First-principles data

Within MACE-MPA-0 (machine-learned potential), Li2TaNbO6 (space group R-3, No. 148) is found to have an elastic tensor component C44 of 105.4 GPa, a VRH Poisson's ratio of 0.224, an isotropic aggregate VP of 6.817 km s⁻¹, a S-wave velocity of the polycrystalline material of 4.063 km s⁻¹ and a Debye characteristic temperature from elastic data of 601.7 K.

Within MACE-MPA-0 (machine-learned potential), GaBPAs (space group R3m, No. 160) is found to have an elastic tensor component C44 of 39.17 GPa, a VRH Poisson's ratio of 0.273, an empirical-model Hv of 7.236 GPa, an isotropic aggregate VP of 5.838 km s⁻¹, a S-wave velocity of the polycrystalline material of 3.264 km s⁻¹ and a Debye characteristic temperature from elastic data of 419.0 K.

Within PBE, Mo (molybdenum) (space group Im-3m, No. 229) is found to have an elastic tensor component C44 of 98.99 GPa, a VRH Poisson's ratio of 0.305, an isotropic aggregate VP of 6.422 km s⁻¹, a S-wave velocity of the polycrystalline material of 3.404 km s⁻¹ and a Debye characteristic temperature from elastic data of 451.2 K. Measurements on it find a C44 of 109 GPa (bcc, single crystal, 300 K), a Poisson's ratio of 0.3, a longitudinal speed of sound of 6.25 km/s (polycrystal, 295 K), a transverse speed of sound of 3.41 km/s (bcc, at 2.25 MHz) and a Debye temperature of 440 K (calorimetric, low-temperature limit).

Within PBEsol, Mg3SbH3 (space group Pm-3m, No. 221) is found to have an elastic tensor component C44 of 19.80 GPa.

Cu (space group Fm-3m) was studied in PBEsol, where its elastic tensor component C44 equals 93.74 GPa, its VRH Poisson's ratio equals 0.340, its isotropic aggregate VP equals 5.158 km s⁻¹, its S-wave velocity of the polycrystalline material equals 2.538 km s⁻¹ and its Debye characteristic temperature from elastic data equals 377.8 K. Experimentally, Cu (Fm-3m) has a C44 of 75.6 GPa (cubic, single crystal), a Poisson's ratio of 0.35 (annealed), a longitudinal speed of sound of 4660 m/s (ultrasonic), a transverse speed of sound of 2325 m/s (298 K, annealed) and a Debye temperature of 315 K (fcc, mean value).

Ag2TaNbO6 (space group R-3) was studied in MACE-MPA-0+D3(BJ) (machine-learned potential), where its elastic tensor component C44 equals 63.58 GPa, its VRH Poisson's ratio equals 0.330, its isotropic aggregate VP equals 5.870 km s⁻¹, its S-wave velocity of the polycrystalline material equals 2.954 km s⁻¹ and its Debye characteristic temperature from elastic data equals 427.2 K.

Within MACE-MPA-0 (machine-learned potential), Cs2SbNbO6 (space group P4/mmm, No. 123) is found to have an elastic tensor component C44 of 90.45 GPa, a VRH Poisson's ratio of 0.212, an isotropic aggregate VP of 6.134 km s⁻¹, a S-wave velocity of the polycrystalline material of 3.706 km s⁻¹ and a Debye characteristic temperature from elastic data of 498.9 K.

Within PBEsol, RbLuF4 (space group R-3m) is found to have an elastic tensor component C44 of 31.48 GPa, a VRH Poisson's ratio of 0.289, an isotropic aggregate VP of 4.122 km s⁻¹, a S-wave velocity of the polycrystalline material of 2.245 km s⁻¹ and a Debye characteristic temperature from elastic data of 296.8 K.